| Formula | Space group | System | Method | Remark | Result | experiment |
|---|---|---|---|---|---|---|
| orthorhombic In$_{3}$GaP$_{2}$As$_{2}$ | Pmm2 | - | PBEsol | - | formation energy -0.22 eV per atom | - |
| W3Mo2Si10 | C2/m | - | PBEsol | - | density of states within about 0.4 eV of the Fermi level 0.123 states/eV per atom | - |
| GeSb2SeTe3 | - | sheet, +2% uniaxial strain along a shortest lattice vector, other dimensions held | PBE0@PBE | doubtful | ionization potential 6.44 eV | - |
| hexagonal silicon carbide | P6$_{3}$/mmc | - | LDA | - | volume 8.3 Å³ per atom | SiC (R3m): volume = 10.35 Å³/atom (diffraction) |
| W2MoSi6 | C222 | +2.4% uniaxial strain along [100] | PBE | - | lattice constant a 4.727 Å; lattice constant b 7.992 Å; lattice constant c 6.590 Å; density 8.433 g/cm³; mean distance to the nearest neighbour 2.570 Å; shortest distance from Si to its first shell of neighbours 2.562 Å | - |
| NiO | P4/nmm | - | optB88-vdW | - | density of states within about 0.4 eV of the Fermi level 0.902 states/eV per atom | - |
| rhombohedral ordered Si$_{0.5}$Ge$_{0.3}$Sn$_{0.2}$ | R3m | - | LDA | - | lowest optical phonon at the zone centre (negative if imaginary) 35.72 cm⁻¹ | - |
| orthorhombic cesium lead bromide | Pnma | - | PBEsol | - | volume 36.7 Å³ per atom | volume = 39.66 Å³/atom (293 K, diffraction) |
| monoclinic ordered Hf$_{0.5}$Ti$_{0.5}$O$_{2}$ | C2/m | uniaxial [010] strain of -1.5% | SevenNet-0 (machine-learned potential) | - | volume 12.9 Å³ per atom | - |
| orthorhombic WTiO$_{4}$ | Cmmm | (001) in-plane biaxial strain of -1.5% | PET-OMAD-S (machine-learned potential) | - | energy relative to the unstrained cell 6.122 meV/atom; mean in-plane stress, positive in tension -6.047 GPa | - |
| InAlPAs | Pmm2 | - | PBE0@PBE | - | computed smallest direct gap 2.442 eV | - |
| monoclinic AgH$_{4}$InO$_{4}$ | P2/m | - | MS2 | - | computed smallest direct gap 0.504 eV | - |
| VSiC2 | P63mc | -2.25% uniaxial strain along [1-100] | vdW-DF-cx | - | density of states within about 0.2 eV of the Fermi level 0.493 states/eV per atom | - |
| wurtzite mercury sulfide | - | uniaxial [11-20] strain of -2.4% | PBE | - | computed band gap 0.00 eV | unstrained HgS (hexagonal, P3121): band gap = 2.0 eV (300 K) |
| trigonal ordered MoSe$_{1.25}$Te$_{0.75}$ | P3m1 | - | PBE0@PBE | - | computed band gap 1.46 eV | - |
| Zn4CsAs3 | P4/mmm, No. 123 | - | PBEsol | - | density of states within about 0.2 eV of the Fermi level 0.066 states/eV per atom | - |
| SnGe3O4 | Pm | - | rev-vdW-DF2 | - | computed smallest direct gap 1.668 eV | - |
| BaPbTi2O6 | I4mm | +2% biaxial strain in the (110) plane | PBEsol | doubtful: it relaxed to a cell whose proportions differ from the given one's by over 8% | energy relative to the unstrained cell 5.651 meV/atom; mean in-plane stress, positive in tension 3.320 GPa | - |
| tetragonal NiAl$_{4}$ | I4/mmm | - | PBEsol | - | density of states within about 0.2 eV of the Fermi level 0.346 states/eV per atom; Drude plasma energy (mean over directions) 8.011 eV; Drude plasma energy (in the basal plane) 8.653 eV; Drude plasma energy (along c) 6.542 eV; resistivity times mean free path, ρλ (mean over directions) 8.135 10⁻¹⁶ Ω m²; resistivity times mean free path, ρλ (in the basal plane) 7.141 10⁻¹⁶ Ω m² | - |
| YHf2Zr | P-6m2 | - | PBEsol | without LO-TO splitting | highest zone-center phonon frequency 156 cm⁻¹ | - |
| GeSi3O8 | Cmmm | - | PBE | - | mean electron effective mass 0.41 electron masses | - |
| rhombohedral ordered RuGe$_{0.25}$Si$_{0.75}$ | R3 | - | PBE | - | volume 13.6 Å³ per atom | - |
| trigonal CoCuAl$_{3}$ | P3m1 | - | PBE | - | lattice constant a 4.081 Å; lattice constant c 4.941 Å; density 4.740 g/cm³; mean distance to the nearest neighbour 2.434 Å | - |
| orthorhombic TaWMoP$_{3}$ | Amm2 | uniaxial [100] strain of +2.4% | PBEsol | - | longest distance from W to its first shell of neighbours 2.478 Å; mean transverse strain -0.850 % | - |
| chalcopyrite BeSnAs$_{2}$ | I-42d | uniaxial [110] strain of +0.5% | PET-OMAD-S+D3(BJ) (machine-learned potential) | without LO-TO splitting | highest zone-center phonon frequency 558 cm⁻¹ | - |
| Bi2Te3 | R-3m | +2.4% biaxial strain in the (0001) plane | MACE-MPA-0+D3(BJ) (machine-learned potential) | - | lowest optical phonon at the zone centre (negative if imaginary) 42.79 cm⁻¹ | - |
| trigonal titanium dioxide | P3$_{1}$21 | uniaxial [0001] strain of +0.75% | PBE | - | computed smallest direct gap 3.422 eV | unstrained TiO2 (anatase, I41/amd): smallest direct gap = 3.5 eV |
| Cu2TeSe | P-6m2 | -3% biaxial strain in the (0001) plane | revPBE | - | volume 19.8 Å³ per atom | - |
| pyrite-type zinc diselenide | - | - | PBE+D3(BJ) | - | lattice constant a 6.255 Å; density 6.061 g/cm³; mean distance to the nearest neighbour 2.464 Å; shortest distance from Zn to another atom 2.626 Å | a = 6.29 Å (pyrite, synthesized under high pressure) |
| Ba2FeMoSe6 | I4/m | at 1.5 GPa | PBEsol | doubtful | lattice constant a 6.425 Å; lattice constant c 11.57 Å; density 6.260 g/cm³; mean distance to the nearest neighbour 2.598 Å; shortest distance from Se to its first shell of neighbours 2.342 Å; longest distance from Se to its first shell of neighbours 2.673 Å | - |
| hexagonal boron phosphide | P6$_{3}$/mmc | - | r²SCAN+rVV10 | - | lowest optical phonon at the zone centre (negative if imaginary) 49.08 cm⁻¹ | - |
| hexagonal WPCl | P-6m2 | - | vdW-DF-cx | doubtful: it includes the strain energy of another functional's geometry | formation energy -0.06 eV per atom | - |